With GGA-PBEsol, we obtain for VTiZrN₃ (#164) (P-3m1 order with 0% unlike pairs) a calculated bandgap of 0.0 eV. Calculations on ZrHfCd₂N₄ (#10) (on the lattice of Mg2HfZrN4) with LDA+U (remark: doubtful) yield a hole effective mass (harmonic mean over directions) of 0.572 m_0. With PET-OMat-S (machine-learned potential), we obtain for BiGd₂O₂ (#139) (+1.5% shear strain between [100] and [001]) an energy difference ΔE with respect to the unstrained lattice of 0.359 meV/atom and a shear stress τ of 0.361 GPa. Calculations on GaHfZrC (#156) with HSE yield a calculated bandgap of 0.0 eV. Calculations on PdHf₂Cr (#225) with PET-OMat-S (machine-learned potential) yield a polycrystalline P-wave velocity of 4.153 km/s, a polycrystalline shear wave velocity of 1.949 km/s and a Debye temperature ΘD from the average sound velocity of 253.1 K. Calculations on TiW₄TaN₆ (#187) with r²SCAN yield an enthalpy of formation of -0.7 eV atom⁻¹. Calculations on Bi₂ZnHf₆ (#189) with HSE (remark: without LO-TO splitting) yield a highest-frequency Γ mode without LO–TO splitting of 260 cm⁻¹. Calculations on AuAg₇ (#12) (on the lattice of Ag7Cu) with GGA-PBEsol yield a density of states within about 0.2 eV of the Fermi energy of 0.237 states/eV per atom. With HSE, we obtain for SnFe₅ (#123) a density of states within about 0.2 eV of the Fermi energy of 0.451 states/eV per atom, a spin polarisation near the Fermi level of -45.36 %, a Hill shear modulus of 51.57 GPa, a modulus of elasticity (Hill average) of 132.9 GPa, an elastic tensor component C11 of 152.2 GPa and an elastic tensor component C12 of 100.4 GPa. Calculations on dinickel germanide (Ni₂Ge) (#189) with r²SCAN yield an enthalpy of formation of -0.3 eV atom⁻¹. Experiment gives Ni2Ge (Pnma) a formation enthalpy of -26.3 kcal/mol (298 K). Calculations on Al₂Pt₃Ni₂Nb (#156) with MS-B86bl yield a density of states within about 0.2 eV of the Fermi energy of 0.513 states/eV per atom. With DFT-LDA, we obtain for CaSbAsO₆ (#162) a calculated smallest direct gap of 2.858 eV. Calculations on Al₂Rb₂Se₃S (#1) (at 1 GPa) with MACE-MPA-0 (machine-learned potential) yield a V/N of 30 Å3/atom. With PET-OMat-S (machine-learned potential), we obtain for GaPdZr (#194) an enthalpy of formation of -0.7 eV atom⁻¹. With GGA-PBEsol, we obtain for Sr2HgGe (Pm-3m) an enthalpy of formation of -0.5 eV atom⁻¹. Calculations on Bi₂CoZr₂Hf₄ (#38) with GGA-PBEsol yield a calculated bandgap of 0.0 eV. Calculations on Pt₄Zr₂HfSb₄ (#121) with HSE yield an enthalpy of formation of -1.1 eV atom⁻¹. With GGA-PBEsol, we obtain for NiCo₅Ru₂ (#139) a minimum optical phonon frequency ω_min at the Γ point (imaginary modes negative) of 103.0 cm⁻¹. With PET-OMat-S (machine-learned potential), we obtain for TaWMo2Co12 (P-6m2) a V/N of 12 Å3/atom. Calculations on Ta₂Te₃ (#12) (-1% biaxial strain in the (001) plane) with rev-vdW-DF2 yield a V/N of 26 Å3/atom. When unstrained Ta2Te3 (C2/m) is measured, the volume is 25.83 Å³/atom (diffraction). Calculations on NbHfCdC (#10) with optB88-vdW yield a V/N of 17 Å3/atom. Calculations on SnIn₂Ag₄Sb (#6) with GGA-PBEsol yield a V/N of 21 Å3/atom. Calculations on chalcopyrite magnesium germanium diarsenide (-1.2% biaxial strain in the (100) plane) with TASK (remark: doubtful) yield an effective mass of electrons of 0.49 m_0. Calculations on krypton (Kr) (#194) (at 8 GPa) with rev-vdW-DF2 yield an effective mass of electrons of 0.34 m_0. In the lab, Kr (solid, Fm-3m) at ambient pressure shows an electron mass of 0.5 m_e (from Wannier series of methyl iodide impurity, impurity absorption spectra). Calculations on InMnNb₂ (#123) with MACE-MPA-0 (machine-learned potential) yield a V/N of 17 Å3/atom. Calculations on NaHSe (P21/m) with HSE yield a K0 of 18 GPa. Calculations on Si₅Ge₆C (#156) with GGA-PBEsol yield a V/N of 20 Å3/atom. With HSE, we obtain for trisilver arsenate (Ag₃AsO₄) (#161) (-1% uniaxial strain along [11-20]) a calculated bandgap of 1.3 eV. In experiments on unstrained Ag3AsO4 (P-43n), the band gap is 1.55 eV (powder, diffuse reflectance). With GGA-PBEsol, we obtain for ErZrCo2 (Fm-3m) (remark: doubtful) a smallest separation between any cobalt atom and another atom of 2.761 Å. Calculations on Cr5Se4 (I4/m) with MACE-MPA-0 (machine-learned potential) yield an enthalpy of formation of -0.2 eV atom⁻¹. Calculations on Hg₂ZnSSe₂ (#36) with HSE yield a calculated bandgap of 0.8 eV. With DFT-LDA, we obtain for CdCsAs₃O₆ (#146) a calculated bandgap of 2.4 eV.